Calculated properties

In2GeSiO7 in Cm, Al substituting for Ge, 1 in 4
functional: DFT (PBEsol)
lattice constant a: 6.513 Å
lattice constant b: 8.837 Å
lattice constant c: 4.881 Å
mean distance from the doped site to its 4 nearest neighbours: 1.780 Å
change in volume per atom: 0.279 %

Al₃P₂As in P3m1, Te replacing As, 1 in 4
functional: DFT (PBE)
lattice constant a: 3.966 Å
lattice constant c: 9.706 Å
mean distance from the doped site to its 4 nearest neighbours: 2.698 Å
change in volume per atom: 1.446 %

WZrK₂O₆ in P4/mmm, Al replacing Zr, 1 in 4
functional: DFT (PBEsol)
lattice constant a: 3.973 Å
lattice constant c: 8.144 Å
mean distance from the doped site to its 6 nearest neighbours: 1.985 Å
change in volume per atom: -2.711 %

In₂SbBi in R3m, under +0.8% of biaxial strain in the (0001) plane ({111} on the underlying cubic axes)
functional: DFT (PBEsol)
lattice constant a: 4.720 Å
lattice constant c: 22.79 Å

α-GeSe in Pnma
functional: rev-vdW-DF2
lattice constant a: 11.12 Å
lattice constant b: 3.904 Å
lattice constant c: 4.355 Å
density: 5.326 g/cm³
mean distance to the nearest neighbour: 2.576 Å
mean spacing of the layers: 5.561 Å
lab value: a = 10.828, b = 3.834, c = 4.382 Å (orthorhombic Pnma, 300 K, Pnma setting, powder XRD, on the paper's own axes), density = 5.6 g/cm³

Fe in Fm-3m
functional: DFT (PBEsol)
lattice constant a: 3.405 Å
lab value: a = 3.591 Å (diffraction)

CoMnF₄ in Cmm2, S replacing F (next to 2 Co and 1 Mn), 1 in 16
functional: DFT (PBE)
lattice constant a: 6.819 Å
lattice constant b: 6.966 Å
lattice constant c: 3.290 Å
mean distance from the doped site to its 3 nearest neighbours: 2.182 Å
change in volume per atom: 2.171 %

CoFeB in Fmmm
functional: DFT (PBEsol)
lattice constant a: 4.142 Å
lattice constant b: 6.967 Å
lattice constant c: 7.154 Å
density: 8.082 g/cm³
mean distance to the nearest neighbour: 2.112 Å
shortest distance between two atoms: 2.071 Å

Zn2SnGeN4 in Pc
functional: DFT (PBEsol)
lattice constant a: 5.334 Å
lattice constant b: 6.581 Å
lattice constant c: 5.629 Å
density: 6.356 g/cm³
mean distance to the nearest neighbour: 1.946 Å
β of the conventional cell: 90.08 °

TiB in Pnma
functional: DFT (PBEsol)
lattice constant a: 6.058 Å
lattice constant b: 3.034 Å
lattice constant c: 4.527 Å
density: 4.684 g/cm³
mean distance to the nearest neighbour: 2.070 Å
shortest distance between two atoms: 1.805 Å
lab value: a = 6.12, b = 3.06, c = 4.56 Å (diffraction, on the paper's own axes), density = 4.565 g/cm³ (X-ray density)

CrO₃ in Ama2
functional: r2SCAN+rVV10
lattice constant a: 5.684 Å
lattice constant b: 8.255 Å
lattice constant c: 4.682 Å
lab value: a = 5.74 Å (oC16, on the paper's own axes)

SiSe₂ in Ibam, Cl replacing Se, 6.25% Cl
functional: PBE+D3(BJ)
lattice constant a: 5.661 Å
lattice constant b: 9.691 Å
lattice constant c: 5.819 Å
mean distance from the doped site to its 2 nearest neighbours: 2.340 Å
change in volume per atom: -1.359 %

AlB₃N₄ in P-4m2, Hg replacing B (site 2 of 2), 16.7% Hg
functional: r2SCAN meta-GGA
lattice constant a: 2.814 Å
lattice constant c: 8.167 Å
mean distance from the doped site to its 4 nearest neighbours: 2.056 Å
change in volume per atom: 16.72 %

Mo₃WZrHf in R3m
functional: DFT (PBEsol)
lattice constant a: 5.305 Å
lattice constant c: 13.10 Å

ZrTaNb2N4 in P3m1, Sb substituting for Ta, 1 in 4
functional: DFT (PBEsol)
lattice constant a: 3.022 Å
lattice constant c: 11.08 Å
mean distance from the doped site to its 6 nearest neighbours: 2.358 Å
change in volume per atom: 2.186 %

BiSeI in Pnma
functional: DFT (PBE)
lattice constant a: 8.807 Å
lattice constant b: 4.252 Å
lattice constant c: 12.06 Å
density: 6.099 g/cm³
mean distance to the nearest neighbour: 2.913 Å
shortest distance between two atoms: 2.745 Å
lab value: a = 8.697, b = 4.221, c = 10.574 Å (293 K, diffraction, on the paper's own axes), density = 7.16 g/cm³ (298 K, X-ray)

CrTaN₂ in P3m1
functional: r2SCAN meta-GGA
lattice constant a: 3.143 Å
lattice constant c: 5.567 Å
density: 9.100 g/cm³
mean distance to the nearest neighbour: 1.936 Å
mean distance from Ta to its 4 nearest neighbours: 2.083 Å

Ta₈N₅ in P4/mmm
functional: DFT (PBEsol)
lattice constant a: 4.310 Å
lattice constant c: 8.678 Å

MoWO₆ in P4mm
functional: DFT (PBEsol)
lattice constant a: 5.289 Å
lattice constant c: 3.985 Å

SnSi₃Ge₄ in R3m, As replacing Ge (site 2 of 4), 6.25% As
functional: DFT-LDA
lattice constant a: 3.997 Å
lattice constant c: 39.08 Å
mean distance from the doped site to its 4 nearest neighbours: 2.525 Å
change in volume per atom: 0.292 %

Cd₃SSe₂ in P-3m1
functional: DFT (PBEsol)
lattice constant a: 3.929 Å
lattice constant c: 9.644 Å

AlGaP₂ in P-4m2
functional: DFT (PBEsol)
lattice constant a: 3.857 Å
lattice constant c: 10.90 Å
density: 3.248 g/cm³
mean distance to the nearest neighbour: 2.361 Å
mean distance from Al to its 4 nearest neighbours: 2.365 Å

GeSi₂N₄ in P2₁/m, S replacing N (site 2 of 4), 1 in 16
functional: DFT (PBEsol)
lattice constant a: 7.935 Å
lattice constant b: 3.031 Å
lattice constant c: 7.803 Å
mean distance from the doped site to its 3 nearest neighbours: 2.200 Å
change in volume per atom: 4.682 %

CaHfAs2 in R-3m, Zr substituting for Hf, under -0.5% of biaxial strain in the (0001) plane ({111} on the underlying cubic axes), 1 in 7
functional: DFT (PBEsol)
lattice constant a: 3.868 Å
lattice constant c: 20.27 Å
mean distance from the doped site to its 6 nearest neighbours: 2.722 Å
change in volume per atom: 0.108 %

Cs2NaAlH6 in Fm-3m
functional: DFT (PBEsol)
lattice constant a: 8.476 Å
density: 3.511 g/cm³
mean distance to the nearest neighbour: 2.103 Å
mean distance from Cs to its 12 nearest neighbours: 3.014 Å

NiCoFe in P2/m
functional: DFT (PBE)
lattice constant a: 4.115 Å
lattice constant b: 2.709 Å
lattice constant c: 6.155 Å
density: 8.522 g/cm³
mean distance to the nearest neighbour: 2.436 Å
β of the conventional cell: 99.86 °

ZnCdSe₂ in P3m1
functional: DFT (PBEsol)
lattice constant a: 4.126 Å
lattice constant c: 6.837 Å
density: 5.531 g/cm³
mean distance to the nearest neighbour: 2.492 Å
shortest distance between two atoms: 2.439 Å

TaWS3Se in P3m1, V substituting for Ta, 1 in 4
functional: PBE+D3(BJ)
lattice constant a: 3.239 Å
lattice constant c: 12.21 Å
mean distance from the doped site to its 6 nearest neighbours: 2.447 Å
change in volume per atom: -1.261 %

Mo3CrCN3 in P3m1, O substituting for C, 1 in 4
functional: r2SCAN meta-GGA
lattice constant a: 2.851 Å
lattice constant c: 11.02 Å
mean distance from the doped site to its 6 nearest neighbours: 2.234 Å
change in volume per atom: 0.135 %

ZrSc in P3m1, W replacing Sc (site 2 of 5), 5% W
functional: r2SCAN meta-GGA
lattice constant a: 3.265 Å
lattice constant c: 25.70 Å
mean distance from the doped site to its 12 nearest neighbours: 3.154 Å
change in volume per atom: -1.484 %

Ga3Al2N5 in Cm
functional: DFT (PBEsol)
lattice constant a: 10.44 Å
lattice constant b: 3.149 Å
lattice constant c: 7.710 Å

GeBiSbTe₄ in R3m
functional: rev-vdW-DF2
lattice constant a: 4.325 Å
lattice constant c: 41.18 Å
density: 6.822 g/cm³
mean distance to the nearest neighbour: 3.030 Å
mean spacing of the layers: 13.73 Å